Calculated properties

PBE+D3+SOC predicts that trigonal Te [P3121] (+2% biaxial strain in the (0001) plane) has a volume per atom of 34.7 Å^3/atom. In experiments on unstrained Te (P3121), the volume is 33.99 Å³/atom (diffraction).
SevenNet-l3i5 (machine-learned potential) gives CoNiSi4 [C2/m] (+3% biaxial strain in the (001) plane) a total energy per atom referenced to zero strain of 10.50 meV atom⁻¹ and a mean in-plane normal stress in the tension-positive convention of 4.331 GPa.
DFT (PBE) gives MnP-type iridium monosilicide [Pnma] a density of states within about 0.2 eV of the Fermi energy of 0.437 states/eV per atom.
r2SCAN meta-GGA gives HP3-silicon disulfide a volume per atom of 22.4 Å^3/atom. Measurements on SiS2 (I-42d) find a volume of 21.34 Å³/atom (diffraction).